* Tm4Ni3Ga (Pmm2): r²SCAN volume 19.6 Å³/atom
* Zr3CoP2 (Pnma): r²SCAN volume 16.7 Å³/atom
* Sc2RuZn3 (R-3m): r2SCAN+rVV10 volume 16.0 Å³/atom
* chromium diselenide (CrSe2) (P-3m1), treated as non-magnetic: r2SCAN+rVV10 volume 19.0 Å³/atom
* CaNiGe3 (I4mm): r²SCAN volume 18.0 Å³/atom
* Ti3TaAl2C2 (P3m1): r2SCAN+rVV10 volume 13.8 Å³/atom
* La3Pt4In7 (C2/m): r2SCAN+rVV10 volume 22.8 Å³/atom
* Al4Sb3As (I-42m): r2SCAN+rVV10 volume 27.4 Å³/atom
* BaCaMoF7 (P21/c): r2SCAN+U volume 15.1 Å³/atom
* WTc2As12 (C2/c): r²SCAN volume 18.6 Å³/atom
* Sc4SbTe4 (C2/m): r2SCAN+rVV10 volume 27.6 Å³/atom
* NaCuTe (P63/mmc): r²SCAN volume 23.9 Å³/atom; vs experimental value: NaCuTe (P4/nmm): volume = 22.73 Å³/atom (diffraction)